Task: estimate the PBE0 result for elpasolite InNaCs₂F₆.
Answer: theoretical VBM–CBM gap 8.6 eV

Task: estimate the PW91 result for beta-Si3N4 (space group P63/m) (started as P63).
Answer: theoretical VBM–CBM gap 4.3 eV
When Si3N4 (amorphous) is measured, the band gap is 5.0 eV (stoichiometric).

Q: What does HSE give for AlNaCs₂F₆ (space group Fm-3m, cubic) (on the lattice of Cs2NaFeF6)?
A: The theoretical VBM–CBM gap is 9.5 eV.

Q: What does HSE06@PBE give for 2H-InAgO₂ (space group P6₃/mmc, hexagonal) (-2% biaxial strain in the (0001) plane)?
A: The theoretical VBM–CBM gap is 1.4 eV.
Experiment gives unstrained InAgO2 (3-layer polytype, R-3m) a band gap of 2.1 eV (powder, diffuse reflectance).

Task: estimate the HSE06@PBE result for NbTaO₅ (space group Pmm2, orthorhombic) (+3.6% shear strain between [100] and [010]).
Answer: theoretical VBM–CBM gap 3.9 eV

Task: estimate the GW (G0W0@PBE) result for wurtzite CdS.
Answer: theoretical VBM–CBM gap 2.2 eV
Measurements on CdS (P63mc) find a band gap of 2.45 eV (298 K).

Q: What does B3LYP give for Cs₃BrI₂ (space group I4/mmm, tetragonal) (-0.75% biaxial strain in the (001) plane)?
A: The theoretical VBM–CBM gap is 5.4 eV.

Task: estimate the GGA-PBEsol result for AlIn₂NSb₂ (space group I-4m2, tetragonal) (-3% biaxial strain in the (001) plane).
Answer: theoretical VBM–CBM gap 0.0 eV

Task: estimate the HSE03 result for SnPbO₃ (space group P4mm, tetragonal).
Answer: theoretical VBM–CBM gap 2.4 eV
Experiment gives SnPbO3 (Fd-3m) a band gap of 2.8 eV (powder, UV-vis diffuse reflectance).

Q: What does r2SCAN+rVV10 give for Pt₂GeSi (space group P2₁/m, monoclinic)?
A: The theoretical VBM–CBM gap is 0.0 eV.

Q: What does GGA-PBE give for Al₆GaP₇ (space group R3m, rhombohedral)?
A: The theoretical VBM–CBM gap is 1.5 eV.

Q: What does PBE0 give for InI (space group P63/mmc)?
A: The theoretical VBM–CBM gap is 3.4 eV.

Task: estimate the DFT-LDA result for NiCuSeTe (space group Pmm2, orthorhombic) (on the lattice of CuFeSeTe).
Answer: theoretical VBM–CBM gap 0.0 eV

Task: estimate the r²SCAN result for MoPtTe₄ (space group P-3m1, trigonal).
Answer: theoretical VBM–CBM gap 0.0 eV

Task: estimate the PBE0@PBE result for TaKO₃ (space group Pm-3m, cubic) (-0.8% biaxial strain in the (001) plane).
Answer: theoretical VBM–CBM gap 4.6 eV
In the lab, TaKO3 (Pm-3m) shows a band gap of 3.6 eV (n-type).

Task: estimate the r²SCAN result for ZrHf₂SiO₈ (space group I-4m2, tetragonal) (-1.5% biaxial strain in the (001) plane).
Answer: theoretical VBM–CBM gap 4.6 eV

Q: What does r²SCAN give for Nb₂TaZrN₄ (space group P-6m2, hexagonal) (-1.5% uniaxial strain along [0001])?
A: The theoretical VBM–CBM gap is 0.0 eV.

Task: estimate the HSE06@PBE result for ZrSiC₂ (space group P3m1, trigonal).
Answer: theoretical VBM–CBM gap 1.9 eV

Task: estimate the revPBE result for WN₂ (space group P6₃/mmc, hexagonal).
Answer: theoretical VBM–CBM gap 1.2 eV

Q: What does GGA-PBEsol give for Sn₃GeSi₂ (space group P3m1, trigonal) (+1% biaxial strain in the (10-10) plane)?
A: The theoretical VBM–CBM gap is 0.0 eV.

Q: What does DFT-LDA give for SnSiSSe3 (space group P3m1) (remark: doubtful: so small a gap may close between the k-points)?
A: The theoretical VBM–CBM gap is 0.0 eV.

Q: What does HSE06@PBE give for Zn₂MgSe₃ (space group Imm2, orthorhombic)?
A: The theoretical VBM–CBM gap is 2.7 eV.

Task: estimate the GGA-PBE result for Mg4SnSiO8 (space group P3m1).
Answer: theoretical VBM–CBM gap 3.0 eV

Q: What does WC give for AgRbO (space group I4/mmm, tetragonal) (-1% biaxial strain in the (100) plane)?
A: The theoretical VBM–CBM gap is 1.4 eV.